First-principles data

| compound | space group | case | experimental value | functional | volume [Å³/atom] |
|---|---|---|---|---|---|
| orthorhombic SnSi2 | Imm2 | - | - | DFT-r2SCAN | 25 |
| MgCdZnSe3 | Imm2 | - | - | DFT-r2SCAN | 26 |
| tetragonal Ta2NbRu | P4/mmm | -2.25% isotropic strain within the (100) plane | - | DFT-r2SCAN | 16 |
| BeMgZn2S4 | P-42m | -0.5% biaxial strain in the (100) plane | - | MS1 | 19 |
| M'-type GdTaO4 | - | +1% isotropic strain within the (001) plane | unstrained GdTaO4 (P2/c): volume = 12.61 Å³/atom (diffraction) | DFT-r2SCAN | 13 |
| hexagonal ZrNbC | P-62m | - | - | DFT-PBEsol | 14 |
| tetragonal CaPdNiP2 | I-4m2 | ε_[001] = +1.2%, uniaxial | - | DFT-HSE06 | 15 |
| tetragonal La4GeP | P4/mmm | - | - | PET-MAD-S 1.6 (machine-learned potential) | 31 |